Simulation summary

Within r2SCAN+rVV10, a neutral Ge-on-Si antisite (site 5 of 10) in SnGeSi10 (P3m1) (48-atom cell, from the pure elements) is found to have a defect formation energy of 0.00 eV.
Neutral antisite Ti on the Nb sublattice (TiNb) in CNbSnTi (P-3m1, #164) (32-atom cell, from the pure elements) was studied in PET-OMat-S (machine-learned potential), where its defect formation energy equals -0.63 eV.
A neutral missing Ti atom (VTi) (14-fold site) in Al6Ti7 (R-3m, #166) (52-atom cell, Ti-rich) was studied in DFT-HSE06 (remark: doubtful: it includes the strain energy of another functional's geometry), where its defect formation energy equals 2.26 eV.
Within DFT-r2SCAN, Bi4GeSnTe8 (P2/m, #10) is found to have a calculated band gap of 0.72 eV.
AgCoHf4 (P4/mmm, #123) was studied in DFT (LDA), where its net magnetic moment μ equals 0.00 μ_B/atom.
Within PET-MAD-S 1.6 (machine-learned potential), HgMg2Se5Zn2 (I-4m2, #119) is found to have a single-crystal elastic constant C44 of 28.19 GPa, a Poisson's ratio (Voigt–Reuss–Hill average) of 0.326, a longitudinal sound speed in the polycrystalline material of 3.969 km s⁻¹, a S-wave velocity of the polycrystalline material of 2.017 km s⁻¹ and a Debye temperature derived from elastic moduli of 228.7 K.
Within DFT-HSE06, neutral antisite Mg on the Sb sublattice (MgSb) (5-fold site) in La2MgNi4Sb3 (P-4m2, #115) (30-atom cell, from the pure elements) (remark: doubtful: it includes the strain energy of another functional's geometry) is found to have a defect formation energy of 2.32 eV.
Within HSE12, the (010) surface plane of Ga2Ge2O7 (C2/m, #12) (4.3 Å film) is found to have an ionisation energy of 8.03 eV.
Within HSEsol, the (110) surface plane of BaSr3Zn2 (C2/m, #12) (8.6 Å film) is found to have a calculated band gap of 0.00 eV.
Within DFT-PBEsol, Ca3LaY4C16 (I4mm) is found to have a formation energy from the elements of -0.09 eV atom⁻¹.
Within DFT-PBEsol, the (010) surface plane of GeLa6S2Te3 (C2/m, #12) (6.4 Å film) is found to have a work function of 2.63 eV.
A substitutional Hg impurity at the In site (HgIn) (site 1 of 2) in AlGaInSb3 (P3m1, #156) (1 in 6) was studied in DFT (LDA) (remark: doubtful: it includes the strain energy of another functional's geometry), where its substitution energy E_sub equals 0.64 eV.
Within SCAN+rVV10, Al8TaTi3 (Amm2, #38) is found to have a D(E) averaged from about 0.4 eV below to about 0.4 eV above EF of 0.407 states/eV per atom.
Fe substituting for Ni in Rb2NiF4 (I4/mmm) (1 in 4) was studied in DFT-HSE06, where its calculated E_gap (HOMO-LUMO) equals 3.525 eV, its net magnetic moment of the simulation cell (spin only) equals 2 μ_B and its largest on-site spin moment equals 3.558 μ_B.
Ir substituting for As in Cu3AsS4 (Pmn21) (1 in 4) was studied in evGW0@r2SCAN, where its calculated largest gap near EF equals 0.454 eV and its calculated E_gap (HOMO-LUMO) equals 0.454 eV. In the lab, undoped Cu3AsS4 (Pmn21) shows a band gap of 1.36 eV.
Neutral antisite Ge on the Sn sublattice (GeSn) (site 1 of 2) in Ge3Si2Sn (Pmm2, #25) (24-atom cell) was studied in DFT-HSE06, where its calculated largest gap near EF equals 0.555 eV and its calculated E_gap (HOMO-LUMO) equals 0.555 eV.
Within DFT-PBEsol, Cd2Cs3RbSn2Te8 (P222, #16) is found to have a hole effective mass (harmonic mean over directions) of 0.505 m_e and an energy relative to the composition-weighted average of Rb2CdSnTe4 and Cs2CdSnTe4 in their I-42m forms of 1.695 meV per atom.
Within DFT-PBEsol, the (11-20) surface plane of CNTa2 (P-6m2, #187) (8.9 Å film) is found to have a γ_surf of 3.12 J m-2.
Within DFT-HSE06, AsI5Pb4 (C2/m, #12) is found to have a cell parameter a of 20.18 Å, a cell parameter along the b axis of 4.541 Å, a c lattice constant of 9.132 Å, a density ρ of 6.269 g/cm^3, an average distance from each atom to its closest neighbor of 3.132 Å and a lattice angle β of the conventional cell of 103.1 °.
Within DFT-r2SCAN, the (11-20) surface plane of Ru4Ti3W (R-3m, #166) (10.8 Å film) is found to have a D(E) averaged from about 0.2 eV below to about 0.2 eV above EF of 0.566 states/eV per atom.
Pt substituting for Hf in cubic Hf3N4 (I-43d) (1 in 12) was studied in DFT (LDA), where its calculated largest gap near EF equals 0.466 eV and its calculated E_gap (HOMO-LUMO) equals 0.466 eV. Experiment gives undoped Hf3N4 (cubic (c-Hf3N4), I-43d) a band gap of 1.8 eV.
Within DFT-PBEsol, a substitutional F impurity at the O site (FO) (3-fold site) in CsNO3Os (Pnma, #62) (1 in 12) is found to have a net magnetic moment of the simulation cell (spin only) of 1 μ_B and a largest on-site spin moment of 0.291 μ_B.
A nanosheet of NiTaTe2 (Pmna, #53) (2 layers) was studied in vdW-DF3-opt1, where its D(E) averaged from about 0.2 eV below to about 0.2 eV above EF equals 0.494 states/eV per atom.
The (110) surface of Hf2TiNi (P4/mmm) (4.4 Å film) was studied in DFT-r2SCAN, where its work function equals 3.89 eV.